crystal  symmetry  system  theory  remark  result  measured
Al5In3Ga4Te2Se10  -  two-dimensional crystal  PBE+D4  doubtful: it includes the strain energy of another functional's geometry  E_mix (reference: In4Ga2TeSe5 and Al4Ga2TeSe5 sheets of the same type) -1.274 meV atom⁻¹  -
rocksalt vanadium carbide(001)  Fm-3m  d_slab = 8.3 Å  SevenNet-l3i5 (machine-learned potential)  -  surface energy γ 1.7 J m-2  VC (Fm-3m): mean surface energy = 1.35 J/m²
BaHfTe3(100)  Pnma  d_slab = 16.1 Å  PBE  doubtful: it includes the strain energy of another functional's geometry  surface energy γ 0.3 J m-2  -
ordered Zn0.75Cd0.25S  P-43m  -  r2SCAN  -  theoretical Eg 2.4 eV  Zn0.75Cd0.25S (alloy, P63mc): band gap = 3.2 eV (film, optical absorption)
Al3BSb2As2  Pmm2  -  PBE  -  theoretical gap between the highest occupied and lowest unoccupied levels 0.000 eV  -
fluorite-type cobalt disilicide  -  Co-site Au, 1 of 8 replaced  LDA  -  average DOS within approximately ±0.4 eV of the Fermi level 0.279 states/eV per atom  -
W  Im-3m  Nb substituting for W, 12.5% Nb  PBEsol  doubtful: the k-mesh, or the interpolation on it, may be too coarse  average DOS within approximately ±0.4 eV of the Fermi level 0.433 states/eV per atom  -
RuIr2Si6  I4/mmm  (100) surface, 7.9 Å film  PBEsol  -  WF 4.9 eV  -
Li4Al3GaO8  P1  -  SevenNet-l3i5 (machine-learned potential)  -  compression modulus 89 GPa  -
BiSbSeTe2  -  Bi-site Sn in a sheet, 1 of 4 replaced  PBE+rVV10L  doubtful  total spin moment ms of the cell 0.000 μB; maximum local spin moment 0.000 μB  -
W2SSe3  C2/m  sheet, 2 layers  GLLB-SC  -  mh* (harmonic average over directions) 1.087 m0  -
C14 HfAl2  -  Hf-site Ti, 1 of 12 replaced  r2SCAN  -  a-axis length 5.213 angstrom; c 8.630 angstrom; mean distance between the dopant and its 16 nearest neighbours 3.090 angstrom; atomic volume change ΔΩ/Ω0 -0.567 %  -